Computed values

Crystal & Symmetry & Case & lab value & Method & Volume [A^3/atom] \\
\hline
Cs3Au3Bi2 & R-3m & - & - & r2SCAN+rVV10 & 36.8 \\
Ar2AgVF6 & Fm-3m & - & - & r2SCAN meta-GGA & 16.1 \\
HgZn(SeCN)4 & I-4 & - & volume = 21.32 Å³/atom (293 K, diffraction) & r2SCAN meta-GGA & 22.2 \\
Zn(OH)2·H2O & Pna21 & - & - & r2SCAN+rVV10 & 7.4 \\
KSbTe2 & I4/mcm & - & - & r2SCAN+rVV10 & 35.3 \\
vanadium dioxyfluoride (VO2F) & P21/c & - & - & r2SCAN+rVV10 & 11.7 \\
Fe2Si2O7 & C2/m & - & - & r2SCAN meta-GGA & 10.7 \\
Pr4K6Te5 & P-3m1 & - & - & r2SCAN meta-GGA & 47.9 \\
V2Fe3O10 & P-1 & - & - & r2SCAN+U & 12.1 \\
rock-salt nickel hydride & - & - & - & r2SCAN meta-GGA & 6.2 \\
yttrium oxytungstate (Y2WO6) & P42/mnm & - & Y2WO6 (P212121): volume = 12.98 Å³/atom (diffraction) & GGA-PBE & 13.8 \\
RbLiS2O7 & P1 & no spin & - & r2SCAN meta-GGA & 15.4 \\
TlKCl2 & R-3m & - & - & r2SCAN+rVV10 & 31.3 \\
Na2SiAs2 & Ibam & - & - & GGA-PBE & 24.6 \\
nickel(II) sulfate (NiSO4) & Cmcm & - & volume = 10.68 Å³/atom (diffraction) & GGA-PBE & 11.1 \\
CrCd4Te5 & I-4 & - & - & GGA-PBE & 35.0 \\